{"formula": "tetragonal HfO2", "case": "+2.25% (001) biaxial strain, out-of-plane dimension fixed", "xc": "HSE06@PBE", "theoretical Eg (direct) [eV]": 6.323, "measured": "unstrained HfO2 (monoclinic, P21/c): smallest direct gap 5.61 eV (powder, 300 K, diffuse reflectance)"}
{"formula": "LiBF4", "sg": "Cmcm, orthorhombic", "xc": "PBE", "remark": "doubtful", "b-axis lattice constant [Å]": 7.364, "cell length c [Å]": 6.088}
{"formula": "anatase (TiO2)", "case": "-1.2% [001] uniaxial strain", "xc": "rev-vdW-DF2", "lowest Γ-point phonon frequency excluding acoustic modes (imaginary reported as negative) [cm-1]": 121.2}
{"formula": "Zr2FeSe2S2", "sg": "Cm, monoclinic", "case": "+1% isotropic strain within the (001) plane", "xc": "LDA", "largest local magnetic moment (spin contribution) [Bohr magnetons]": 2.438}